NaCuC₂ (space group P4/mmm), at a temperature of 300 K by DFT-r2SCAN → a-axis lattice thermal conductivity of a single 100 nm grain 2.1 W/(m·K), b-axis lattice thermal conductivity of a single 100 nm grain 2.1 W/(m·K), lattice thermal conductivity κL of an individual 100 nm crystallite along the c axis 35 W/(m·K)
CrCo (space group Pm-3m) by DFT-r2SCAN (remark: metallic, and in good metals electrons carry most of the heat) → Pugh's ductility index (B/G) 1.75, compressional wave velocity 7.12 km/s, transverse sound velocity 4.06 km/s, average sound velocity 4.51 km/s, Debye temperature TD 597 K, κL,min 1.7 W/(m·K)
La3Mg3Ir2Pt (space group P-62m) by DFT-r2SCAN → EFG asymmetry parameter η at the La site 0.01
WMnCoIr (space group Pmmm) by DFT-r2SCAN → electric field gradient Vzz at W 5.29 ×10²¹ V/m², EFG asymmetry parameter η at the W site 0.96
CoNiAl2 (space group P4/mmm) by r2SCAN+SOC → anisotropy constant K 0.040 MJ/m³, magnetocrystalline energy 0.012 meV per magnetic atom, magnetocrystalline anisotropy field μ₀H_A 0.39 T, magnetic hardness parameter 0.86, upper bound on (BH)_max 13 kJ/m³
MnNiPd2 (space group I4/mmm) by r2SCAN+SOC → anisotropy constant K 2.54 MJ/m³, magnetocrystalline energy 0.44 meV per magnetic atom
CaAu₂F₈ (space group I422) by DFT-r2SCAN → one-dimensional rms displacement of Ca atoms at 0 K 0.050 Å, one-dimensional rms displacement of Au atoms at 0 K 0.034 Å, one-dimensional rms displacement of F atoms at 0 K 0.066 Å
CrH2Br6 (space group C2/c) by r2SCAN+U+rVV10 → electric field gradient Vzz at Cr 0.87 ×10²¹ V/m², EFG asymmetry parameter η at the Cr site 0.65, electric field gradient Vzz at H 1.75 ×10²¹ V/m²
BaPd(PO₄)₂ (space group C2/m) by DFT-r2SCAN → one-dimensional rms displacement of Ba atoms at 0 K 0.041 Å, one-dimensional rms displacement of Pd atoms at 0 K 0.030 Å, one-dimensional rms displacement of P atoms at 0 K 0.039 Å, one-dimensional rms displacement of O atoms at 0 K 0.058 Å
EuZnSbF (space group P4/nmm) by r2SCAN+U → Curie-Weiss temperature θCW -6.4 K
UPd₂Al₃ (space group P6/mmm) by DFT-r2SCAN → bulk modulus B0 125 GPa; vs experimental value: bulk modulus = 159 GPa (powder, 295 K, synchrotron XRD in diamond anvil cell)
Sr2(CN2)Cl2 (space group C2/m), O on Cl's site, in the growth that favours it most by r2SCAN with HSE06 band edges → formation energy with the Fermi level at midgap 1.81 eV
trigonal potassium hexafluorogermanate, oxygen at the fluorine position (O_F) by r2SCAN with HSE06 band edges → (2+/+) defect level above the top of the valence band 0.74 eV, (2+/+) defect level below the bottom of the conduction band 8.00 eV
strontium metaniobate (space group P2₁/c), interstitial niobium (Nbᵢ) by r2SCAN with HSE06 band edges (remark: further charges may be stable) → (5+/3+) defect level above the top of the valence band 3.43 eV, (5+/3+) defect level below the bottom of the conduction band 1.10 eV, (3+/2+) defect level above the top of the valence band 3.68 eV, (3+/2+) defect level below the bottom of the conduction band 0.85 eV, (2+/+) defect level above the top of the valence band 3.84 eV, (2+/+) defect level below the bottom of the conduction band 0.69 eV
aluminum selenide (space group Cc), manganese at the aluminum position (Mn_Al), at (0.03, 0.25, 0.5) on Wyckoff site 4a, growth optimized to form this defect by r2SCAN+rVV10 with HSE06 band edges → defect formation energy ΔHD,q (q = 0, EF = EV) 0.84 eV
K₂RhS₂ (space group Immm) by r2SCAN shifted to the HSE06 gap → index of refraction at 589 nm 1.59